Nd2S2Te (P-3m1): calculated and measured properties

Lattice constant a. Calculations give 4.628 Å with DFT-PBE. In the lab it is 4.611 Å (diffraction).

Lattice constant c. Calculations give 7.725 Å with DFT-PBE. In the lab it is 7.695 Å (diffraction).

Volume. Calculations give 28.74 Å³/atom with r2SCAN+rVV10, 28.66 Å³/atom with DFT-PBE, 29.12 Å³/atom with SevenNet-0 (machine-learned potential), 27.61 Å³/atom with HSE06+D3 and 29.15 Å³/atom with DFT (r2SCAN). Experiment gives 28.33 Å³/atom (diffraction).